Calculated properties

Crystal; Space group; System; Functional; Volume per atom [Å³ per atom]; observed
ilmenite zinc metastannate; -; -; DFT (PBE); 12; -
AlGa₃P₂As₂; Amm2; +2.4% uniaxial strain along [010]; PET-OMat-S+D3(BJ) (machine-learned potential); 22; -
YLuAsBi; R3m; -; DFT (PBE); 27; -
ferberite (iron(II) tungstate); -; +1% uniaxial strain along [001]; PET-OMat-S (machine-learned potential); 12; unstrained FeWO4 (P2/c): volume 11.66 Å³/atom (diffraction)